{"compound": "RuNiRh", "space_group": "I4mm", "method": "TM", "density of states within about 0.2 eV of the Fermi level [states/eV per atom]": 1.315, "mean Fermi velocity [10⁵ m/s]": 3.522}
{"compound": "Y3LiCu2", "space_group": "P4/mmm", "system": "on the lattice of Y3PdCu2", "method": "HSE12", "density of states within about 0.2 eV of the Fermi level [states/eV per atom]": 0.446}
{"compound": "RhAl₃", "space_group": "Cmcm", "system": "on the lattice of AgAl3", "method": "r2SCAN", "density of states within about 0.2 eV of the Fermi level [states/eV per atom]": 0.411}
{"compound": "TaMo₂", "space_group": "P4/nmm", "method": "LDA", "density of states within about 0.2 eV of the Fermi level [states/eV per atom]": 0.456}
{"compound": "rutile NbO₂", "space_group": "P4₂/mnm", "system": "on the lattice of MoO2", "method": "LDA+U", "density of states within about 0.2 eV of the Fermi level [states/eV per atom]": 0.773}
{"compound": "BaLa₂Hg₃", "space_group": "P4/mmm", "system": "on the lattice of CaLa2Hg3", "method": "r2SCAN", "density of states within about 0.2 eV of the Fermi level [states/eV per atom]": 0.926}
{"compound": "NiAg₂Si", "space_group": "I4̄m2", "method": "r2SCAN", "remark": "doubtful: it relaxed to a cell whose proportions differ from the given one's by over 8%", "density of states within about 0.2 eV of the Fermi level [states/eV per atom]": 0.431, "mean Fermi velocity [10⁵ m/s]": 7.565, "elastic constant C11 [GPa]": -87.59, "elastic constant C12 [GPa]": 357.5, "elastic constant C13 [GPa]": 136.8, "elastic constant C33 [GPa]": 143.9}
{"compound": "L10 CoPt", "space_group": "P4/mmm", "method": "BLYP", "density of states within about 0.2 eV of the Fermi level [states/eV per atom]": 1.108, "mean Fermi velocity [10⁵ m/s]": 3.889, "spin polarisation near the Fermi level [%]": -65.36, "largest spin moment on one atom [μB]": 1.943, "experimental value": "ordered moment 1.7 μB (for Co, on a powder)"}
{"compound": "Y₄ZrCu", "space_group": "P4/mmm", "system": "on the lattice of Sc4ZrCu", "method": "PBEsol", "density of states within about 0.2 eV of the Fermi level [states/eV per atom]": 1.024, "Drude plasma energy (mean over directions) [eV]": 4.027, "Drude plasma energy (in the basal plane) [eV]": 4.332, "Drude plasma energy (along c) [eV]": 3.334, "resistivity times mean free path, ρλ (mean over directions) [10⁻¹⁶ Ω m²]": 11.67, "resistivity times mean free path, ρλ (in the basal plane) [10⁻¹⁶ Ω m²]": 9.780}
{"compound": "Ti₃Mo₂", "space_group": "R3̄m", "method": "r2SCAN", "density of states within about 0.2 eV of the Fermi level [states/eV per atom]": 1.175, "Drude plasma energy (mean over directions) [eV]": 3.963, "Drude plasma energy (in the basal plane) [eV]": 3.543, "Drude plasma energy (along c) [eV]": 4.691, "resistivity times mean free path, ρλ (mean over directions) [10⁻¹⁶ Ω m²]": 9.687, "resistivity times mean free path, ρλ (in the basal plane) [10⁻¹⁶ Ω m²]": 11.05}
{"compound": "Ca2NiPtGa", "space_group": "Imm2", "method": "PBEsol", "density of states within about 0.2 eV of the Fermi level [states/eV per atom]": 0.507, "shear modulus (Hill average) [GPa]": 34.38, "Young's modulus (Hill average) [GPa]": 89.95, "Poisson's ratio (Hill average)": 0.308, "longitudinal speed of sound in a polycrystal [km/s]": 4.264, "transverse speed of sound in a polycrystal [km/s]": 2.245}
{"compound": "Ti₃Mn", "space_group": "Immm", "system": "at 3 GPa", "method": "PBEsol", "density of states within about 0.2 eV of the Fermi level [states/eV per atom]": 0.948, "mean Fermi velocity [10⁵ m/s]": 2.762}
{"compound": "Ta₄Nb₃", "space_group": "P6/mmm", "system": "-3.6% biaxial strain in the (0001) plane, other dimensions held", "method": "LDA", "density of states within about 0.2 eV of the Fermi level [states/eV per atom]": 0.820}
{"compound": "ordered Sn₀.₂₅Ge₀.₇₅", "space_group": "P3m1", "method": "HSEsol", "density of states within about 0.2 eV of the Fermi level [states/eV per atom]": 0.023}
{"compound": "TaNb₆In", "space_group": "Pm3̄", "method": "AM05+SOC", "density of states within about 0.2 eV of the Fermi level [states/eV per atom]": 0.957}
{"compound": "AuSbAs", "space_group": "P3m1", "method": "optB86b-vdW", "density of states within about 0.2 eV of the Fermi level [states/eV per atom]": 0.470}